Simulation summary

Formula  Symmetry  Case  lab value  Theory  Remark  Result
rock-salt ScN  Fm-3m  +1.5% biaxial strain in the (110) plane  unstrained ScN (B1, Fm-3m): density 4.21 g/cm³  r²SCAN  -  crystallographic density D_x 4.203 g/cm^3; ⟨d_NN⟩ 2.259 angstrom; minimum first-shell distance around Sc 2.259 angstrom; longest Sc–X distance (X = first-shell neighbor) 2.283 angstrom; lattice strain perpendicular to the (110) planes -0.621 %
monoclinic Pb2CaCl6  C2/m  -  -  r2SCAN+rVV10  -  crystallographic density D_x 4.249 g/cm^3; ⟨d_NN⟩ 2.777 angstrom; lattice parameter a 16.52 angstrom; b lattice parameter 4.243 angstrom; lattice parameter c 7.448 angstrom; cell angle beta (conventional cell) 92.28 degrees
monoclinic B3AlN4  Cm  -  -  HSE  -  crystallographic density D_x 3.292 g/cm^3; ⟨d_NN⟩ 1.576 angstrom; lattice parameter a 9.552 angstrom; b lattice parameter 2.653 angstrom; lattice parameter c 4.648 angstrom; cell angle beta (conventional cell) 98.59 degrees
cotunnite-type SnCl2  -  -  density 3.95 g/cm³ (orthorhombic, 298 K), a = 7.793, b = 4.43, c = 9.207 Å (diffraction, on the paper's own axes)  rVV10  -  crystallographic density D_x 3.976 g/cm^3; ⟨d_NN⟩ 2.772 angstrom; lattice parameter a 7.745 angstrom; b lattice parameter 4.440 angstrom; lattice parameter c 9.212 angstrom; ⟨d⟩ from the Sn site to its 6 NNs 2.943 angstrom
tetragonal InMn2CuS4  I-42m  -  -  HSE  -  crystallographic density D_x 3.957 g/cm^3; ⟨d_NN⟩ 2.388 angstrom; lattice parameter a 5.579 angstrom; lattice parameter c 11.23 angstrom; ⟨d⟩ from the S site to its 4 NNs 2.422 angstrom
FeRhCoSi  F-43m  +2% uniaxial strain along [001]  -  r²SCAN  -  crystallographic density D_x 8.357 g/cm^3; ⟨d_NN⟩ 2.513 angstrom; minimum first-shell distance around Si 2.513 angstrom; longest Si–X distance (X = first-shell neighbor) 2.513 angstrom; average lateral strain -0.803 %
cubic Cu2GdMg  Fm-3m  -  -  GGA-PBEsol  -  crystallographic density D_x 7.158 g/cm^3; ⟨d_NN⟩ 2.854 angstrom; lattice parameter a 6.592 angstrom; ⟨d⟩ from the Gd site to its 8 NNs 2.854 angstrom
trigonal TiSn2O4  P-3m1  -  -  HSE  -  crystallographic density D_x 4.884 g/cm^3; ⟨d_NN⟩ 2.015 angstrom; lattice parameter a 6.889 angstrom; lattice parameter c 5.778 angstrom; ⟨d⟩ from the Sn site to its 6 NNs 2.522 angstrom
tetragonal Bi2SnMg  I-42d  -  -  r²SCAN  -  crystallographic density D_x 6.175 g/cm^3; ⟨d_NN⟩ 2.896 angstrom; lattice parameter a 6.732 angstrom; lattice parameter c 13.31 angstrom; ⟨d⟩ from the Mg site to its 4 NNs 2.887 angstrom
HgGa4As4Te  R3m  -  -  r²SCAN  -  crystallographic density D_x 6.051 g/cm^3; ⟨d_NN⟩ 2.491 angstrom; lattice parameter a 4.085 angstrom; lattice parameter c 51.65 angstrom; ⟨d⟩ from the As site to its 4 NNs 2.484 angstrom
MgGa2TiO6  R3  -  -  HSE  -  crystallographic density D_x 5.164 g/cm^3; ⟨d_NN⟩ 1.912 angstrom; lattice parameter a 5.018 angstrom; lattice parameter c 13.61 angstrom; ⟨d⟩ from the Ga site to its 6 NNs 2.009 angstrom
V4CN3  P2/m  -  -  r²SCAN  -  crystallographic density D_x 6.249 g/cm^3; ⟨d_NN⟩ 2.044 angstrom; lattice parameter a 4.828 angstrom; b lattice parameter 2.785 angstrom; lattice parameter c 5.096 angstrom; cell angle beta (conventional cell) 90.00 degrees
cubic Cu4PtHf  F-43m  -  -  r²SCAN  -  crystallographic density D_x 13.12 g/cm^3; ⟨d_NN⟩ 2.545 angstrom; lattice parameter a 6.824 angstrom; ⟨d⟩ from the Pt site to its 16 NNs 2.860 angstrom
monoclinic Al4Se3O2  C2/m  -  -  r²SCAN  -  crystallographic density D_x 4.257 g/cm^3; ⟨d_NN⟩ 2.083 angstrom; lattice parameter a 11.98 angstrom; b lattice parameter 3.482 angstrom; lattice parameter c 8.690 angstrom; cell angle beta (conventional cell) 125.8 degrees
cubic HoBa2SbO6  Fm-3m  -3% (001) biaxial strain  -  GGA-PBEsol  not the ground state  crystallographic density D_x 7.711 g/cm^3; ⟨d_NN⟩ 2.166 angstrom; minimum first-shell distance around O 1.944 angstrom; longest O–X distance (X = first-shell neighbor) 2.245 angstrom; lattice strain perpendicular to the (001) planes 1.786 %
cubic FeMoHf2  Fm-3m  -  -  r²SCAN  -  crystallographic density D_x 12.67 g/cm^3; ⟨d_NN⟩ 2.788 angstrom; lattice parameter a 6.438 angstrom; ⟨d⟩ from the Hf site to its 8 NNs 2.788 angstrom
monoclinic VCdMgO4  Cm  -  -  HSE  -  crystallographic density D_x 4.879 g/cm^3; ⟨d_NN⟩ 1.925 angstrom; lattice parameter a 11.57 angstrom; b lattice parameter 3.169 angstrom; lattice parameter c 5.070 angstrom; cell angle beta (conventional cell) 112.8 degrees
Ti6Nb2CN  Fm-3m  -  -  r²SCAN  -  crystallographic density D_x 5.618 g/cm^3; ⟨d_NN⟩ 2.260 angstrom; lattice parameter a 8.387 angstrom; mean nearest-neighbour (NN) distance of nitrogen for a coordination number of 6 2.080 angstrom; mean nearest-neighbour (NN) distance of carbon for a coordination number of 6 2.114 angstrom
rhombohedral ZnCd2CaS4  R3m  -  -  HSE  -  crystallographic density D_x 3.755 g/cm^3; ⟨d_NN⟩ 2.491 angstrom; lattice parameter a 4.134 angstrom; lattice parameter c 41.11 angstrom; ⟨d⟩ from the S site to its 4 NNs 2.547 angstrom
tetragonal AuNaS2  P4/mbm  -  -  r²SCAN  -  crystallographic density D_x 5.481 g/cm^3; ⟨d_NN⟩ 2.562 angstrom; lattice parameter a 7.066 angstrom; lattice parameter c 3.448 angstrom; ⟨d⟩ from the Na site to its 14 NNs 3.308 angstrom
NaInO2  I-42d  -  -  r²SCAN  -  crystallographic density D_x 4.566 g/cm^3; ⟨d_NN⟩ 2.129 angstrom; lattice parameter a 5.452 angstrom; ⟨d⟩ from the In site to its 4 NNs 2.063 angstrom
Hf2TiZrN4  P2/m  -  -  r²SCAN  -  crystallographic density D_x 10.17 g/cm^3; ⟨d_NN⟩ 2.229 angstrom; lattice parameter a 5.488 angstrom; b lattice parameter 3.175 angstrom; lattice parameter c 5.490 angstrom; cell angle beta (conventional cell) 109.5 degrees
rhombohedral SnZnBr6  R-3  -  -  r²SCAN  -  crystallographic density D_x 4.889 g/cm^3; ⟨d_NN⟩ 2.633 angstrom; lattice parameter a 6.602 angstrom; lattice parameter c 17.91 angstrom; ⟨d⟩ from the Br site to its 2 NNs 2.639 angstrom
MgO  P63mc  -  MgO (Fm-3m): density 3.58 g/cm³ (Irtran 5)  r²SCAN  -  crystallographic density D_x 2.817 g/cm^3; ⟨d_NN⟩ 1.974 angstrom; lattice parameter a 3.234 angstrom; ⟨d⟩ from the Mg site to its 4 NNs 1.976 angstrom
rhombohedral LuCaTeSe  R3m  -  -  r²SCAN  -  crystallographic density D_x 6.610 g/cm^3; ⟨d_NN⟩ 2.913 angstrom; lattice parameter a 4.181 angstrom; lattice parameter c 20.99 angstrom; ⟨d⟩ from the Lu site to its 6 NNs 2.936 angstrom
tetragonal GaCd2CuSe4  I-42m  -  -  r²SCAN  -  crystallographic density D_x 5.560 g/cm^3; ⟨d_NN⟩ 2.490 angstrom; lattice parameter a 5.834 angstrom; lattice parameter c 11.83 angstrom; ⟨d⟩ from the Cd site to its 4 NNs 2.641 angstrom
tetragonal WCrMo4Ta2N4  I4mm  -  -  r²SCAN  -  crystallographic density D_x 11.94 g/cm^3; ⟨d_NN⟩ 2.152 angstrom; lattice parameter a 4.311 angstrom; lattice parameter c 15.53 angstrom; mean nearest-neighbour (NN) distance of chromium for a coordination number of 5 2.155 angstrom; mean nearest-neighbour (NN) distance of tungsten for a coordination number of 5 2.205 angstrom
cubic CdFrI3  Pm-3m  -  -  HSE  -  crystallographic density D_x 5.487 g/cm^3; ⟨d_NN⟩ 3.252 angstrom; lattice parameter a 6.007 angstrom; mean nearest-neighbour (NN) distance of iodine for a coordination number of 2 3.003 angstrom
orthorhombic Pb2Ge3C  Imm2  -  -  GGA-PBEsol  -  crystallographic density D_x 7.584 g/cm^3; ⟨d_NN⟩ 2.267 angstrom; lattice parameter a 3.149 angstrom; b lattice parameter 13.77 angstrom; lattice parameter c 6.510 angstrom; ⟨d⟩ from the Pb site to its 4 NNs 2.996 angstrom
trigonal CuAsS  P-3m1  -  CuAsS (lautite, Pna21): density 4.9 g/cm³ (measured)  r²SCAN  -  crystallographic density D_x 4.912 g/cm^3; ⟨d_NN⟩ 2.262 angstrom; lattice parameter a 3.758 angstrom; lattice parameter c 9.428 angstrom; ⟨d⟩ from the S site to its 4 NNs 2.236 angstrom
cubic Zn2AuSc  Fm-3m  -  -  r²SCAN  -  crystallographic density D_x 9.640 g/cm^3; ⟨d_NN⟩ 2.752 angstrom; lattice parameter a 6.356 angstrom; ⟨d⟩ from the Au site to its 12 NNs 2.894 angstrom
rhombohedral MgI2  R-3m  -  MgI2 (hexagonal, P-3m1): density 4.43 g/cm³  r2SCAN+D3(BJ)  -  crystallographic density D_x 4.476 g/cm^3; ⟨d_NN⟩ 2.917 angstrom; lattice parameter a 4.149 angstrom; lattice parameter c 20.76 angstrom; ⟨d⟩ from the I site to its 3 NNs 2.917 angstrom